At the r2SCAN level, rhombohedral Na₂GeTeO₆ (R3) shows a ρ of 4.74 g/cm^3, an energy relative to competing phases of -44 meV/atom and a cohesive energy per atom of 4.22 eV atom⁻¹.

At the r2SCAN+rVV10 level, trigonal Gd₂Y₃P₄ (P3̄m1) shows a V/N of 24.4 Å3/atom.

At the r2SCAN level, Ti4TaP5 (P-6m2) shows a ΔEf of -1.25 eV atom⁻¹.

At the PBE level, Cr3C2 (Pnma) shows a V/N of 8.8 Å3/atom. Experimentally, Cr3C2 (Pnma) has a volume of 9.02 Å³/atom (diffraction).

According to r2SCAN, ScMnBi2 (P-3m1) has a V/N of 26.0 Å3/atom.

According to PBEsol, MgTiTe2 (P-3m1) has a ρ of 5.71 g/cm^3 and a DOS at the Fermi level of 0.71 per eV per atom.

According to r2SCAN, tetragonal La₃Lu₄Th₄ (I4/mmm) has a ΔEf of 0.04 eV atom⁻¹.

At the r2SCAN level, orthorhombic LaRhTl₂ (Cmcm) shows a ρ of 11.07 g/cm^3, a cohesive energy per atom of 3.89 eV atom⁻¹ and a DOS at the Fermi level of 0.45 per eV per atom.

At the r2SCAN+U+rVV10 level, rhombohedral MnHfCl₆ (R3̄) shows a ρ of 3.91 g/cm^3 and an energy relative to competing phases of 28 meV/atom.

According to r2SCAN, hexagonal LaCo₃B₂ (P6/mmm) has a total magnetic moment per atom of 0.06 Bohr magnetons per atom.

At the HSE06 level, triclinic AgBe₃AlTe₅ (P1) shows a calculated smallest direct gap of 3.03 eV, a ρ of 5.23 g/cm^3 and an energy relative to competing phases of 34 meV/atom.

At the r2SCAN+D3 level, orthorhombic sodium hydroxide shows a ρ of 2.19 g/cm^3 and an energy relative to competing phases of 14 meV/atom. As measured, it has a density of 2.03 g/cm³.

According to r2SCAN, trigonal YMg₂F₇ (P3̄1m) has a ΔEf of -3.91 eV atom⁻¹.

At the PBE level, trigonal Cs₂NaLuCl₆ (P3̄m1) shows a ΔEf of -2.15 eV atom⁻¹. In the lab, Cs2NaLuCl6 (ideal cryolite (elpasolite), cubic, Fm-3m) shows a formation enthalpy of -2390 kJ/mol, or -2.48 eV/atom (single crystal, 298 K, solution calorimetry with thermochemical cycle).

According to r2SCAN, tetragonal ZrRe₄B₄ (P4₂/n) has a ΔEf of -0.34 eV atom⁻¹.

According to r2SCAN, hexagonal Sc₃Pt₄Al₂ (P6̄2m) has a total magnetic moment per atom of 0.00 Bohr magnetons per atom.

According to r2SCAN+U, Rb7Fe2F11 (C2/m) has a max. atomic moment of 3.43 μB and a net magnetization of 0.00 T.

According to PBE, hexagonal DyPdIn (P6̄2m) has a ρ of 9.62 g/cm^3, an energy relative to competing phases of -38 meV/atom and a DOS at the Fermi level of 0.85 per eV per atom.

At the HSEsol level, monoclinic RaCaI₄ (P2/c) shows a calculated smallest direct gap of 4.63 eV, a ρ of 4.83 g/cm^3 and an energy relative to competing phases of 34 meV/atom.

At the r2SCAN level, cotunnite (PbCl2) (Pnma) shows a ρ of 5.76 g/cm^3, an energy relative to competing phases of -733 meV/atom and a cohesive energy per atom of 3.20 eV atom⁻¹. When it is measured, the density is 5.85 g/cm³ (293 K) and the cohesive energy is 2.74 eV per atom (heats of formation).

According to r2SCAN+U, ABW-type CsFeSiO₄ has a total magnetic moment per atom of 0.00 Bohr magnetons per atom.

At the G₀W₀@r2SCAN level, avogadrite (KBF4) (Pnma) shows a minimum direct band gap Eg (G0W0 on r2SCAN) of 13.81 eV and a r2SCAN-based G0W0 direct–fundamental gap difference of 0.03 eV.

According to r2SCAN, monoclinic titanium niobium oxide (TiNb₂O₇) (Cm) has a total magnetic moment per atom of 0.00 Bohr magnetons per atom.

According to r2SCAN+rVV10, tetragonal Ba₂Cu₃O₄Cl₂ (I4/mmm) has a bulk modulus B of 59 GPa.

According to r2SCAN, the cubic La₃Tl (110) surface (Pm3̄m) has a γ_surf of 0.94 J/m^2.

According to r2SCAN, tetragonal BaAu₂Ge₂ (I4/mmm) has a V/N of 23.3 Å3/atom.

According to HSE06, tetragonal LiAlSiO₄ (I4̄) has a calculated smallest direct gap of 7.47 eV.

At the HSE06 level, orthorhombic Ba₂CaF₆ (Immm) shows a calculated smallest direct gap of 8.72 eV.

According to r2SCAN+D4, orthorhombic LaNb₃O₆ (Immm) has a max. atomic moment of 0.26 μB, a net magnetization of 0.09 T, an absolute spin polarisation at the Fermi level of 84 % and a FM stabilisation energy against the most favourable competing order of 15.8 meV per magnetic atom.

At the HSE06 level, monoclinic RbGe₃AsS₅ (Cc) shows a calculated E_gap of 2.07 eV.

At the HSE06 level, tetragonal RbAgTe (P4/nmm) shows a calculated E_gap of 1.66 eV.

According to r2SCAN+rVV10, cubic Mn₇O₈ (Fm3̄m) has a ρ of 5.16 g/cm^3, an energy relative to competing phases of 53 meV/atom and a cohesive energy per atom of 5.10 eV atom⁻¹.